{"compound": "BiSbTi₆", "space_group": "R3̄", "method": "DFT-PBE", "density [g/cm^3]": 7.01, "E_coh [eV atom⁻¹]": 4.86, "N(E_F) [per eV per atom]": 1.71}
{"compound": "hafnium(IV) oxide", "space_group": "Pnma", "method": "DFT (r2SCAN)", "density [g/cm^3]": 10.51, "energy relative to competing phases [meV per atom]": 37, "E_coh [eV atom⁻¹]": 7.82, "measured": "HfO2 (monoclinic, P21/c): cohesive energy = 7.6959 eV per atom (0 K); HfO2 (phase not stated): density = 10.2 g/cm³"}
{"compound": "CdI2-type VCl2", "space_group": "P-3m1", "method": "r2SCAN linear response", "Weiss temperature from linear-response exchange parameters [K]": -246, "measured": "Curie-Weiss temperature = -437 K (CdI2 type, magnetic susceptibility)"}
{"compound": "tetragonal platinous oxide", "method": "DFT (r2SCAN)", "K_0 [GPa]": 211}
{"compound": "LiPbInO4", "space_group": "Imma", "method": "hybrid DFT (HSE06)", "calculated min. direct gap [eV]": 2.59}
{"compound": "MnFe2O4", "space_group": "Cmcm", "method": "r2SCAN+U", "atomic volume [Å³/atom]": 10, "measured": "MnFe2O4 (Fd-3m): volume = 10.96 Å³/atom (diffraction)"}
{"compound": "MgCd2TeO6", "space_group": "R3", "method": "HSEsol", "net spin moment [μB per atom]": 0.0}
{"compound": "orthorhombic caustic soda", "system": "compare: structure", "method": "RPBE", "V_RPBE [Å³/atom]": 14.84, "RPBE formation energy [eV atom⁻¹]": -1.234, "measured": "formation enthalpy = -426.6 kJ/mol (α, 298 K); NaOH (P21/m): volume = 10.98 Å³/atom (diffraction)"}
{"compound": "Cu₂O₂Pb", "space_group": "C2/c", "method": "DFT (r2SCAN)", "density [g/cm^3]": 8.09, "energy relative to competing phases [meV per atom]": 9, "E_coh [eV atom⁻¹]": 4.05}
{"compound": "AgS₄TaTl₂", "space_group": "Cm", "method": "r2SCAN+rVV10", "G-modulus [GPa]": 8, "modulus of elasticity in tension [GPa]": 20}
{"compound": "KB2PO6", "space_group": "Fdd2", "method": "DFT (r2SCAN)", "density [g/cm^3]": 2.86, "energy relative to competing phases [meV per atom]": 53, "E_coh [eV atom⁻¹]": 5.83}
{"compound": "RbAuSe2", "space_group": "Immm", "method": "r2SCAN+rVV10", "atomic volume [Å³/atom]": 29}